Task: estimate the PBE result for rock-salt caesium chloride [#225].
Answer: volume 44.0 Å³/atom
As measured, it has a volume of 43.24 Å³/atom (diffraction).

Task: estimate the PBEsol result for KO3W [#221].
Answer: volume 12.0 Å³/atom

Task: estimate the PBEsol result for AlC2InTi4 [#187] (biaxially strained by -1.5% in the (0001) plane).
Answer: volume 13.8 Å³/atom

Task: estimate the MACE-MPA-0+D3(BJ) (machine-learned potential) result for As2Bi2GaIn3 [#115].
Answer: volume 31.7 Å³/atom

Task: estimate the EAM (force field) result for L10 PdPt [#123].
Answer: volume 14.7 Å³/atom

Q: What does PET-MAD-S 1.6 (machine-learned potential) give for Ag2AlCu2 [#160]?
A: The volume is 14.7 Å³/atom.

Q: What does PBE give for CdMg6O8Zn [#123] (biaxially strained by -0.75% in the (001) plane)?
A: The volume is 10.2 Å³/atom.

Q: What does MACE-MPA-0 (machine-learned potential) give for SrTiNi2Sb2 [R3m]?
A: The volume is 21.7 Å³/atom.

Q: What does PBE give for CoMoNiSi6 [#107]?
A: The volume is 14.0 Å³/atom.

Q: What does PBEsol give for wurtzite AlAs [P63mc]?
A: The volume is 23.0 Å³/atom.
In experiments on AlAs (F-43m), the volume is 22.67 Å³/atom (diffraction).

Q: What does MACE-MPA-0 (machine-learned potential) give for CaMg5SnGeO2 [Amm2]?
A: The volume is 17.0 Å³/atom.

Q: What does r²SCAN give for GeMoSi3W [#99] (biaxially strained by +1% in the (001) plane)?
A: The volume is 14.0 Å³/atom.